DFT results

HfZr2Ta3N6 in Pmm2, +0.5% biaxial strain in the (010) plane by PBE => V/N 11 Å^3/atom
PbTi₂SiO₈ in P3m1, #156 by LDA => V/N 23 Å^3/atom
wurtzite CdSe in P63mc by r2SCAN => V/N 29 Å^3/atom; vs lab value: volume 28.05 Å³/atom (diffraction)
MgCdZnO₃ in Imm2, #44 by MACE-MPA-0 (machine-learned potential) => V/N 14 Å^3/atom
In2PSb in C222 by PBE => V/N 25 Å^3/atom
L12 TaCo3 in Pm-3m by r2SCAN => V/N 12 Å^3/atom; vs lab value: volume 12.36 Å³/atom (diffraction)
MnFePt2 in Pmmm, +0.8% uniaxial strain along [010] by MACE-MPA-0 (machine-learned potential) => V/N 14 Å^3/atom
Ta₃Ru₂ in P4/mmm, #123 by PBEsol => V/N 16 Å^3/atom